crystal & symmetry & system & experiment & method & remark & result \\
\hline
Ba₂MnVO₆ (barium manganese vanadium oxide) & P4/mmm, #123 & - & - & MACE-MPA-0 (machine-learned potential) & - & elastic constant C44 81.83 GPa \\
Mg7Li & P-6m2 & - & - & vdW-DF-C09 & - & volume 22 Å³/atom \\
Al₄PAs₃ & Pm, #6 & at the lattice parameters of Ga₄PAs₃ & - & DFT (PBEsol) & - & mean distance to the nearest neighbour 2.405 Å; mean distance from the Al site to its 4 nearest neighbours 2.426 Å \\
Na2FCl & R-3m & - & - & DFT (PBEsol) & without LO-TO splitting & top optical phonon 249 cm-1 \\
Zn₄SSe₃ & Cm, #8 & - & - & Stillinger-Weber (force field) & - & volume 22 Å³/atom \\
KSn₃P₃ (potassium tin phosphide) & Pnma, #62 & -3.6% strain applied along the [010] axis & - & PET-MAD-S 1.6 (machine-learned potential) & - & energy relative to the unstrained cell 8.949 meV/atom; uniaxial stress, positive in tension -2.797 GPa \\
H₄MnO₂BrCl & Cm, #8 & uniaxially strained by +1.5% along [010], zero transverse strain & - & r2SCAN meta-GGA & - & largest spin moment on one atom 4.564 μB \\
Ag6InSn & P4/mmm & -1% biaxial strain in the (100) plane & - & PET-OMat-S (machine-learned potential) & - & volume 19 Å³/atom \\
Sn₃Sb₂Te₆ & C2/m, #12 & +1% isotropic strain within the (010) plane & - & PET-OMAD-S (machine-learned potential) & - & volume 32 Å³/atom \\
W₂Pb₆O₁₀Br₃Cl & Amm2, #38 & -1% strain applied along the [001] axis & - & PET-OMat-S (machine-learned potential) & - & energy relative to the unstrained cell 0.246 meV/atom; uniaxial stress, positive in tension -0.427 GPa \\
InBGaAl₂N₅ & R3m, #160 & - & - & optB88-vdW & doubtful: it includes the strain energy of another functional's geometry & energy of formation -0.7 eV/atom \\
Cd₂Sn₂Se₃Te & Pmmm, #47 & - & - & TPSS & - & calculated band gap 0.0 eV \\
CoAg₂Cu intermetallic & P-6m2, #187 & +0.5% isotropic strain within the (0001) plane & - & EAM (force field) & - & volume 15 Å³/atom \\
TaVN2 & P-6m2 & at 6 GPa & - & DFT-LDA & - & density of states within about 0.2 eV of the Fermi level 0.111 states/eV per atom \\
Rh2O3(II)-type In₂O₃ & - & - & In2O3 (R-3c): volume = 12.61 Å³/atom (diffraction) & CHGNet 0.3.0+D3(BJ) (machine-learned potential) & - & volume 13 Å³/atom \\
La₂Se₂HI & Pmm2, #25 & -1% isotropic strain within the (100) plane & - & DFT (PBEsol) & - & longest distance from La to its first shell of neighbours 2.404 Å; strain normal to the (100) plane 0.410 % \\
Pb₂ZrTiO₆ (lead zirconium titanium oxide) & I4mm, #107 & -1.5% isotropic strain within the (001) plane & - & PET-OMat-S (machine-learned potential) & - & volume 15 Å³/atom \\
LiAsSe₂ & C2/m, #12 & - & - & PET-OMAD-S (machine-learned potential) & - & elastic Debye temperature 223.8 K \\
Zn₅HgS₄Se₂ & Cm, #8 & +1.5% (001) biaxial strain, out-of-plane dimension fixed & - & DFT (PBE) & - & hole mass (harmonic mean over directions) 0.334 m_e; energy relative to the unstrained cell 4.363 meV/atom; mean in-plane stress, positive in tension 2.026 GPa \\
BaSr₂Sn₃O₆ (barium strontium tin oxide) & C2, #5 & - & - & DFT-LDA & - & energy of formation -2.3 eV/atom \\
Nb₅HfC₃N₃ & Cm, #8 & - & - & r2SCAN meta-GGA & - & density 8.899 g/cm³; mean distance to the nearest neighbour 2.186 Å; lattice constant a 13.83 Å; lattice constant b 3.153 Å; lattice constant c 6.343 Å; β of the conventional cell 103.3 ° \\
AuIn₄ intermetallic & C2/m, #12 & -0.8% strain applied along the [010] axis & - & DFT (PBEsol) & - & longest distance from Au to its first shell of neighbours 2.806 Å; mean transverse strain 0.217 % \\
BP & - & sheet & - & r2SCAN+rVV10 & - & electron affinity 4.2 eV \\
Cu2SnS3 & Cm & Imm2 order & - & PET-OMAD-S (machine-learned potential) & - & energy relative to the Cc order -0.814 meV/atom \\